First-principles data

Task: estimate the HSE06 result for orthorhombic K<sub>2</sub>SrCdSb<sub>2</sub> [Pmc2<sub>1</sub>].
Answer: theoretical least direct gap 0.89 eV and theoretical band gap with spin-orbit coupling 0.72 eV

Q: What does r2SCAN give for tetragonal PbLa<sub>2</sub>O<sub>2</sub> (102) [I4/mmm]?
A: The surface energy is 0.73 J/m2.

Task: estimate the r2SCAN+rVV10 result for orthorhombic ZrV<sub>2</sub>C [Cmmm].
Answer: bulk modulus 160 GPa

In the lab, LaCu6 (P21/c) shows a volume of 15.26 Å³/atom (diffraction).
Task: estimate the r2SCAN result for monoclinic LaCu<sub>6</sub>.
Answer: volume 14.9 Å³/atom

Q: What does the study of a defect (r2SCAN, against HSE06's band edges) give for Bi replacing S in monoclinic Mg<sub>2</sub>ZnS<sub>3</sub> [Cc]?
A: The defect's formation energy in mid-gap, under the growth that favours it is 2.35 eV.

Task: estimate the r2SCAN+rVV10 result for the (010) surface of ZrTa2C2 [Immm].
Answer: surface energy 2.56 J/m2

Q: What does r2SCAN give for orthorhombic LiPd<sub>3</sub>Si<sub>2</sub> (011) [Imm2]?
A: The surface energy is 1.22 J/m2.

Q: What does r2SCAN give for the (01-2) surface of NaCa8SmTi10Si10O50 [P1]?
A: The surface energy is 1.42 J/m2.

Q: What does r2SCAN+rVV10 give for monoclinic Cu<sub>2</sub>CdIn<sub>2</sub>Se<sub>5</sub> [Cm]?
A: The energy of the cheapest swap of two unlike atoms is 0.03 eV.

Q: What does HSEsol give for monoclinic sodium cuprate(III) (NaCuO<sub>2</sub>) [C2/m]?
A: The magnetic moment is 0.00 μB/atom.

Q: What does r2SCAN give for Heusler Pd<sub>2</sub>TiSn [Fm-3m]?
A: The formation energy is -0.61 eV/atom.

Q: What does r2SCAN+rVV10 give for monoclinic HgGeSe (10-1) [P2<sub>1</sub>/m]?
A: The work function is 4.38 eV.

Task: estimate the r2SCAN result for In6TeO12 [R-3].
Answer: energy of the cheapest swap of two unlike atoms 2.82 eV

Task: estimate the r2SCAN+rVV10 result for the (10-1) surface of Sr3Al3N5 [P-1] (remark: about 0.7 eV more on a face of like energy).
Answer: semilocal electron affinity -0.27 eV and semilocal ionisation energy 2.42 eV

Q: What does r2SCAN give for hexagonal Fe<sub>2</sub>Be<sub>3</sub>B [P6<sub>3</sub>/mmc]?
A: The volume is 8.1 Å³/atom.

Task: estimate the the study of a defect (r2SCAN+rVV10, against HSE06's band edges) result for As replacing Se in triclinic TlRe<sub>6</sub>Se<sub>8</sub>Cl<sub>3</sub> [P-1].
Answer: defect's formation energy in mid-gap, under the growth that favours it 0.32 eV

Q: What does r2SCAN give for monoclinic CsK(ClO<sub>4</sub>)<sub>2</sub> [P2<sub>1</sub>/m]?
A: The hole self-trapping energy is 1.252 eV and the depth of the self-trapped hole's level is 2.91 eV.

Task: estimate the r2SCAN result for triclinic Zn<sub>7</sub>Rh(O<sub>2</sub>)<sub>8</sub> [P-1].
Answer: bulk modulus 164 GPa

Q: What does r2SCAN give for trigonal Sc<sub>6</sub>Sn<sub>2</sub>O [P-3m1]?
A: The bulk modulus is 85 GPa.

Task: estimate the r2SCAN result for monoclinic LiMgAlSe<sub>3</sub> [Cm].
Answer: electronic permittivity by r2SCAN 4.46

Q: What does rev-vdW-DF2 give for tetragonal carbon dioxide (CO<sub>2</sub>) [P4<sub>2</sub>/mnm]?
A: The formation energy is -1.36 eV/atom.

Task: estimate the r2SCAN+U result for monoclinic Sr<sub>2</sub>GdMoO<sub>6</sub> (001) [P2<sub>1</sub>/c] (on: cation) (remark: with the NH3 split).
Answer: adsorption energy of NH3 on a metal or metalloid ion -1.48 eV

Task: estimate the r2SCAN+D4 result for monoclinic AsSe<sub>2</sub> [C2].
Answer: volume 27.0 Å³/atom

Q: What does the study of a defect in HSE06 (with r2SCAN+rVV10's lattice and size correction) give for Rh replacing Ge in orthorhombic germanium monosulfide?
A: The defect's donor level by HSE06, below the conduction-band bottom is 1.23 eV, the defect's acceptor level by HSE06, above the valence-band top is 0.94 eV and the defect's deepest level by HSE06, from the nearer band edge is 0.75 eV.